Calculated properties

| Compound | Symmetry | System | Functional | Theoretical band gap Eg [eV] | experimental value |
|---|---|---|---|---|---|
| Fe4O5 | Cmcm | - | DFT-r2SCAN | 0.00 | - |
| InGe2SbS5 | - | two-dimensional (2D) nanosheet | BLYP | 0.94 | - |
| SnPbSi2O8 | Imm2 | - | DFT-PBE | 1.16 | - |
| Sc3CoC4 | Immm | -2% uniaxial strain along [100] | DFT (LDA) | 0.00 | unstrained Sc3CoC4 (Immm): band gap 0 eV (a metal, no gap) |
| GeSi9 | Cm | - | HSE06@PBE | 1.14 | - |
| Zr4TiN5 | R-3m | (0001) plane strained biaxially by +0.5% | RPBE | 0.00 | - |
| LaAgOS | P3m1 | - | r2SCAN+D3(BJ)-ATM | 0.33 | - |
| PbHgTe2 | R3m | +1.2% biaxial strain in the (0001) plane | GLLB-SC | 0.74 | - |
| Rb2CdSe2O6 | R-3m | - | DFT-r2SCAN | 4.73 | band gap 4.75 eV (powder, UV-vis diffuse reflectance) |
| Heusler LuCu2In | Fm-3m | pressurized to 15 GPa | DFT-PBE | 0.00 | - |
| Cd4S2TeSe | Pm | Pm ordering, 46% unlike pairs | PBE0@PBE | 1.85 | - |
| HfZrSe4 | Pc | constrained to the HfVSe4 lattice | HSE03 | 0.75 | - |